Simulation summary

* NiAgCu4 (Pm, monoclinic): DFT-PBEsol computed band gap 0.00 eV
* ceria (CeO2), +3% shear, axes [110] and [001]: PBE0 computed band gap 4.21 eV; vs measured: unstrained CeO2 (fluorite, Fm-3m): band gap = 3.2 eV (single crystal, UV-visible absorption)
* C3Si (P3m1, trigonal), +3.6% shear, axes [0001] and [1-100]: HSE06@PBE computed band gap 2.07 eV
* Sn4S5Se3 (Pm, monoclinic), Pm-ordered, unlike-pair fraction 50%: r2SCAN+D3(BJ) computed band gap 1.00 eV; vs measured: SnS1.25Se0.75 (alloy, P-3m1): optical gap = 1.71 eV (300 K, piezoreflectance)
* GaAl4Sb5 (Imm2, orthorhombic), ε_biax = -0.75% in the (100) plane: HSE06@PBE computed band gap 1.44 eV; vs measured: Al0.8Ga0.2Sb (alloy, F-43m): band gap = 1.49 eV (300 K, cast ingot, p-type 8.6e17 to 2.8e18 cm-3, optical)
* W2MoSi6 (C222, orthorhombic), ε_biax = -2% in the (010) plane: revTPSS computed band gap 0.00 eV
* SnGeSi2O8 (Cmm2, orthorhombic): optB86b-vdW computed band gap 2.60 eV
* PbBiO3 (Pm-3m, cubic): DFT-PBEsol computed band gap 0.00 eV
* Cd4SSeTe2 (P3m1, trigonal), ε_biax = -1.5% in the (0001) plane: WC computed band gap 0.00 eV
* spinel ZnGa2O4 (Fd-3m): HSE06@PBE computed band gap 3.97 eV
* Cd2SSe (P-4m2): DFT-HSE06 computed band gap 1.68 eV
* K3ClBr2 (P-6m2, hexagonal), P-6m2-ordered, unlike-pair fraction 38%: HSE06@PBE computed band gap 5.59 eV
* Ga2TeSe (P3m1, trigonal): DFT (LDA) (remark: doubtful: the gap is so narrow that the bands may be crossed or inverted) computed band gap 0.12 eV; vs measured: GaTe0.5Se0.5 (alloy, monoclinic, C2/m): band gap = 1.8 eV (nanostructure, photoluminescence)
* La2Au2SnAs (P-6m2, hexagonal), ε_biax = -2% in the (0001) plane: DFT-PBEsol computed band gap 0.00 eV
* Co2Cu2Al (Imm2), -1.5% uniaxial strain along [100]: optB88-vdW computed band gap 0.00 eV
* Sn5Se2Te3 (R-3m, rhombohedral): HSEsol computed band gap 0.00 eV